{"compound": "GaSeCl", "space_group": "Pmn2_1, orthorhombic", "method": "r²SCAN+rVV10", "formation energy [eV/atom]": -1.03}
{"compound": "Ag2Mg3Br8", "space_group": "C2/m", "method": "r²SCAN+rVV10", "formation energy [eV/atom]": -1.28}
{"compound": "Bi12Ti0.333Sn0.667O20", "space_group": "I23, cubic", "system": "substitutionally disordered alloy", "method": "r2SCAN meta-GGA", "formation energy [eV/atom]": -1.38}
{"compound": "In5Bi", "space_group": "R32", "method": "r2SCAN meta-GGA", "formation energy [eV/atom]": 0.04}
{"compound": "Zn(VxAl1−x)2O4 (x = 0.875)", "space_group": "I4_1/a, tetragonal", "system": "substitutionally disordered alloy", "method": "r²SCAN+U", "formation energy [eV/atom]": -2.41}
{"compound": "B2 YbRh", "method": "r2SCAN meta-GGA", "formation energy [eV/atom]": -0.70}
{"compound": "Ca2V2O7", "space_group": "P-1, triclinic", "method": "r2SCAN meta-GGA", "formation energy [eV/atom]": -3.02, "experiment": "formation enthalpy = -3083 kJ/mol (298 K, Kubaschewski's thermochemical tables)"}
{"compound": "ZnxMg1−xGeP2 (x = 0.125)", "space_group": "I-42d, tetragonal", "system": "substitutionally disordered alloy", "method": "r2SCAN meta-GGA", "formation energy [eV/atom]": -0.38}
{"compound": "Cu1.9P0.1O", "space_group": "Pn-3m", "system": "random alloy", "method": "r2SCAN meta-GGA", "remark": "The cell didn't keep the structure that is given, since its atoms moved up to 1.1 Å from their sites, so its values are those of a distorted form", "formation energy [eV/atom]": -0.45}
{"compound": "AlxV1−xSb (x = 0.933)", "space_group": "F-43m, cubic", "system": "substitutionally disordered alloy", "method": "r²SCAN+rVV10", "formation energy [eV/atom]": -0.19}
{"compound": "Sr4Mg3Ag", "space_group": "P4/mmm, tetragonal", "method": "r2SCAN meta-GGA", "formation energy [eV/atom]": -0.08}
{"compound": "RhGa1−xMgx (x = 0.267)", "space_group": "Pm-3m, cubic", "system": "substitutionally disordered alloy", "method": "r2SCAN meta-GGA", "formation energy [eV/atom]": -0.77}
{"compound": "Cu2Te", "space_group": "C2/m, monoclinic", "method": "r²SCAN+rVV10", "formation energy [eV/atom]": -0.05, "experiment": "Cu2Te (phase not stated): formation enthalpy = -41.8 kJ/mol (298.15 K)"}
{"compound": "Ba2LaNb0.25Bi0.75O6", "space_group": "C2/m, monoclinic", "system": "substitutionally disordered alloy", "method": "r2SCAN meta-GGA", "formation energy [eV/atom]": -2.77}
{"compound": "Sc5Ge1.5Ga1.5", "space_group": "P6_3/mcm, hexagonal", "system": "substitutionally disordered alloy", "method": "r2SCAN meta-GGA", "formation energy [eV/atom]": -0.76}
{"compound": "HAsTeO5", "space_group": "P2_1/c, monoclinic", "method": "r²SCAN+rVV10", "formation energy [eV/atom]": -1.19}